DFT results

Compound	Space group	System	Functional	Remark	Result	lab value
rhombohedral PuLa<sub>2</sub>B<sub>6</sub>C<sub>3</sub>	R-3m, #166	-	DFT (LDA)	not the ground state; doubtful: it includes the strain energy of another functional's geometry	energy of mixing from PuB2C and LaB2C in the R-3m structure 70.89 meV/atom	-
ZrCo2P2	P-3m1	-	DFT (LDA)	doubtful: it includes the strain energy of another functional's geometry	formation energy -1.07 eV/atom	-
MnGa4	Im-3m	Pt substituting for Mn, 1 in 8	MACE-MPA-0 (machine-learned potential)	-	substitution energy -0.03 eV	-
SrNi4P2	-	(001) film, about 9 Å thick (on the ordered crystal's own axes), with Ba for the outermost Sr	DFT (r2SCAN)	-	work function 2.93 eV	-
TaPtS2Se2	P3m1	neutral Ta vacancy, 24-atom cell	DFT (LDA)	-	density of states within about 0.4 eV of the Fermi level 0.330 states/eV per atom	-
monoclinic NiMn<sub>5</sub>Pd<sub>2</sub>Pt<sub>4</sub>Fe<sub>4</sub>	P2/m, #10	-	DFT (r2SCAN)	not the ground state; doubtful: it relaxed to a cell whose proportions differ from the given one's by over 8%	volume 14.2 Å³/atom	-
rhombohedral Te<sub>2</sub>As<sub>2</sub>S	R-3m, #166	nanosheet, 2L	r2SCAN+rVV10	-	computed band gap 0.96 eV	-
tetragonal Co<sub>2</sub>HfB<sub>2</sub> (100) surface	I4/mmm, #139	3.4 Å thin film	hybrid DFT (HSE06)	-	density of states within about 0.2 eV of the Fermi level 0.509 states/eV per atom	-
tetragonal SnSc<sub>3</sub>O (101) surface	P4/mbm, #127	12.7 Å thin film	DFT (r2SCAN)	-	work function 2.95 eV	-
orthorhombic PtMo (110) surface	Pmma, #51	4.6 Å thin film	DFT (LDA)	-	work function 5.11 eV	-
L12 Pt3Ag	Pm-3m	(311) surface, 4.8 Å film	optB88-vdW	doubtful: it includes the strain energy of another functional's geometry	surface energy 1.93 J/m2	-
trigonal PdCo<sub>2</sub>La<sub>6</sub>	P-31m, #162	-	DFT (r2SCAN)	-	volume 33.1 Å³/atom	-
monoclinic Al<sub>5</sub>As<sub>3</sub>Sb<sub>2</sub>	Cm, #8	point defect Te<sub>Sb</sub>, substitution level 1/6	hybrid DFT (HSE06)	-	computed widest gap near the Fermi level 1.433 eV; computed gap between filled and empty levels 0.000 eV	-
tetragonal GaZn<sub>3</sub>Sr	I4mm, #107	point defect Sn<sub>Ga</sub>, substitution level 1/5	DFT (PBEsol)	-	substitution energy -0.17 eV	-
orthorhombic Ti<sub>6</sub>CO<sub>2</sub> (001) surface	Pnnm, #58	4.4 Å thin film	PBEsol+DMFT	-	largest lasting moment of a d shell in the paramagnet 0.142 μB; largest instantaneous moment of a d shell 1.585 μB; mass enhancement of the quasiparticles 1.222	-
cubic Sn<sub>2</sub>Pd<sub>3</sub>S<sub>2</sub>	I2<sub>1</sub>3, #199	-	DFT (PBEsol)	-	density of states within about 0.4 eV of the Fermi level 0.372 states/eV per atom	-
orthorhombic In<sub>4</sub>PAsSb<sub>2</sub>	Amm2, #38	point defect S<sub>As</sub>, substitution level 1/4	DFT (LDA)	-	substitution energy -0.35 eV	-
tetragonal CsCuBr<sub>3</sub> (cesium copper tribromide)	I4/mmm, #139	point defect V<sub>Br</sub>[0] (site 1 of 2), 30-atom supercell	hybrid DFT (HSE06)	doubtful: the moment doesn't fit the electron count, so bands are partly filled on this k-mesh	computed widest gap near the Fermi level 0.468 eV; computed gap between filled and empty levels 0.000 eV; net spin moment of the cell 0.500 μB; largest spin moment on one atom 0.577 μB	undoped CsCuBr3 (orthorhombic, face-sharing octahedral dimers, C2221): band gap = 1.8 eV (powder, 300 K, diffuse reflectance UV-Vis)
cubic Ca<sub>3</sub>SbBr<sub>3</sub>	Pm-3m, #221	-	SevenNet-0 (machine-learned potential)	-	shear modulus (Hill average) 14.01 GPa; Young's modulus (Hill average) 36.97 GPa; elastic constant C11 74.32 GPa; elastic constant C12 14.05 GPa; elastic constant C44 7.91 GPa; Poisson's ratio (Hill average) 0.320	-
orthorhombic Pt<sub>3</sub>Co (110) surface	Pmmm, #47	6.6 Å thin film	vdW-DF	-	net magnetic moment 0.78 μB/atom	-
ZnVAlO4	Imma	neutral V-on-Zn antisite, 28-atom cell	hybrid DFT (HSE06)	-	density of states within about 0.4 eV of the Fermi level 0.051 states/eV per atom; spin polarisation near the Fermi level 100 %; net spin moment of the cell 11 μB; largest spin moment on one atom 1.874 μB	-
Nb2VAu2	I4/mmm	neutral V-on-Au antisite, 25-atom cell, from the pure elements	DFT (r2SCAN)	-	formation energy 1.17 eV	-
La6AgGa	C2/m	Zn substituting for Ag, 1 in 4	DFT (r2SCAN)	doubtful: it relaxed to a cell whose proportions differ from the given one's by over 8%	density of states within about 0.4 eV of the Fermi level 0.947 states/eV per atom	-
orthorhombic MgCa<sub>4</sub>Te<sub>4</sub>S	Immm, #71	-	DFT (r2SCAN)	-	formation energy -1.79 eV/atom	-